Calculated properties

crystal  symmetry  case  method  remark  result  observed
Ba3Sc2WO9  P-3m1  neutral O vacancy (next to 2 Sc), 30-atom cell  HSE  doubtful: the moment doesn't fit the electron count, so bands are partly filled on this k-mesh  calculated widest DOS gap near the Fermi level EF 2.354 eV; calculated energy separation between the highest filled and lowest empty states 0.000 eV; total spin moment ms of the cell 1.5 μB; maximum local spin moment 0.363 μB  -
alpha-GaAgO2  R-3m  substitutional Ge impurity at the Ag site (Ge_Ag), 1 in 7  HSE  -  calculated widest DOS gap near the Fermi level EF 1.486 eV; calculated energy separation between the highest filled and lowest empty states 0.000 eV; total spin moment ms of the cell 1 μB; maximum local spin moment 0.167 μB  undoped GaAgO2 (R-3m): optical gap = 2.38 eV (optical onset)
elpasolite-type K2LiFeF6  Fm-3m  neutral Li vacancy, 40-atom cell  HSE  -  calculated widest DOS gap near the Fermi level EF 3.699 eV; calculated energy separation between the highest filled and lowest empty states 0.000 eV; total spin moment ms of the cell 19 μB; maximum local spin moment 4.335 μB  -
Ga2AlPAs2  P3m1  -  M08-HX  -  calculated widest DOS gap near the Fermi level EF 3.880 eV; calculated energy separation between the highest filled and lowest empty states 3.880 eV  -